Computed values

ordered Na0.5Li0.5S [P63/mmc] by RPBE -> formation energy per atom -0.85 eV per atom
Cd3Zn3S5Se [P3m1], +3% uniaxial strain parallel to [11-20] by PBEsol+D3 -> hole effective mass (harmonic mean over directions) 0.333 m0
cubic HfO2 by PET-OMat-S (machine-learned potential) -> longitudinal sound velocity vl (polycrystalline) 6.127 km s⁻¹, aggregate shear-wave velocity VS 3.294 km s⁻¹, elastic-constant Debye temperature TD 494.3 K; vs experiment: HfO2 (P21/c): Debye temperature 484 K (polycrystal, from elastic constants, from sonic-resonance elastic moduli)
Y2GaAlN4 [P2/m] by DFT (PBEsol) (remark: without LO-TO splitting) -> ω_max(Γ) 609 cm-1
Ru3Pt [P-6m2], -1% biaxial strain in the (0001) plane by DFT (PBE) -> electronic DOS in a window of about ±0.2 eV centered on the Fermi energy 1.034 states/eV per atom
monoclinic NiWO4, +0.75% uniaxial strain parallel to [001] by DFT (PBEsol) -> atomic volume 10.4 Å³/atom; vs experiment: unstrained NiWO4 (P2/c): volume 10.65 Å³/atom (diffraction)
Rb2Mg2SbBi [P4mm], under uniaxial strain of +2% in the [001] direction, other dimensions fixed by HSE06@PBE -> calculated VBM–CBM gap 1.12 eV
Sn [I-43d] by rSCAN -> electronic DOS in a window of about ±0.2 eV centered on the Fermi energy 0.564 states/eV per atom
B2 NiAl by DFT (PBE) (remark: without LO-TO splitting) -> ω_max(Γ) 291 cm-1
K6MnTe4 [P63mc], alternating spin-up and spin-down (0001) planes by SCAN (remark: doubtful: it includes the strain energy of another functional's geometry) -> ΔE vs. FM start -1.43 meV per Mn atom
CoNi2Si6 [I4/mmm], -1% (110) biaxial strain by DFT (PBE) -> electronic DOS in a window of about ±0.2 eV centered on the Fermi energy 0.163 states/eV per atom, energy relative to the unstrained structure 1.681 meV atom⁻¹, average in-plane normal stress (+ tensile, − compressive) -2.101 GPa
RbCd2AsSe [I-4m2] by DFT (PBE) -> atomic volume 35.0 Å³/atom
WMoS4 [P-6m2], +1% biaxial strain in the (0001) plane by DFT (PBE) (remark: doubtful) -> CBM effective mass 0.67 m0
ordered BeTe0.25Se0.75 [P-43m] by DFT (PBEsol) -> CBM effective mass 0.31 m0
V2SiC [P4/mmm] by DFT (PBE) -> atomic volume 11.8 Å³/atom
Zr2Ta3C5 [C2/m], +2.25% (001) biaxial strain by DFT (PBEsol) -> electronic DOS in a window of about ±0.2 eV centered on the Fermi energy 0.299 states/eV per atom, energy relative to the unstrained structure 22.64 meV atom⁻¹, average in-plane normal stress (+ tensile, − compressive) 13.45 GPa
hexagonal ZnTe [P63mc], +3% (0001) biaxial strain by PBE+D3(BJ) -> energy relative to the unstrained structure 13.68 meV atom⁻¹, average in-plane normal stress (+ tensile, − compressive) 2.857 GPa
Sr2SiN2Cl2 [C2/m] by rVV10 -> CBM effective mass 0.42 m0
MoFeCo2P2 [P-62m] by DFT (PBE) -> net magnetization 0.44 μB per atom
ordered Ge0.75Sn0.25 [P-3m1] by DFT (PBE) -> atomic volume 26.9 Å³/atom
Rb2AuCuO4 [Amm2] by LDA+U -> calculated VBM–CBM gap 0.63 eV
AlB3N4 [P-6m2] by GW (G₀W₀@PBE) -> calculated Eg (direct) 5.289 eV
Os2P2NCl [Pc] by DFT (LDA) -> a-axis length 5.567 Å, cell length b 5.598 Å, c lattice constant 5.592 Å, D_calc 9.978 g/cc, average nearest-neighbor distance 2.091 Å, β angle of the conventional unit cell 110.0 deg
Si2GeO6 [C2] by MACE-MPA-0+D3(BJ) (machine-learned potential) -> formation energy per atom -2.60 eV per atom
B2NP [R3m], +2% (0001) biaxial strain by DFT (LDA) (remark: without LO-TO splitting) -> ω_max(Γ) 1019 cm-1
ordered Ga0.5Al0.5N [P3m1] by DFT (PBE) -> CBM effective mass 0.23 m0
Mg2CdZn5Se8 [R3m], -1% (0001) biaxial strain by DFT (PBE) -> atomic volume 24.8 Å³/atom
ordered W0.5Mo0.5O2 [P-421m] by DFT (PBE) -> formation energy per atom -1.91 eV per atom
weberite-type Na2CuCrF7 [Imma] by PBE+U -> atomic volume 13.1 Å³/atom
HfPtSSe3 [P3m1] by PBE+D3(BJ) -> electronic DOS in a window of about ±0.2 eV centered on the Fermi energy 0.108 states/eV per atom
SnSiGeO6 [P1], +1.6% (010) biaxial strain by MACE-MPA-0 (machine-learned potential) -> atomic volume 15.6 Å³/atom
La2Ag4MgTl [P4/mmm] by PET-MAD-S 1.6 (machine-learned potential) -> atomic volume 23.8 Å³/atom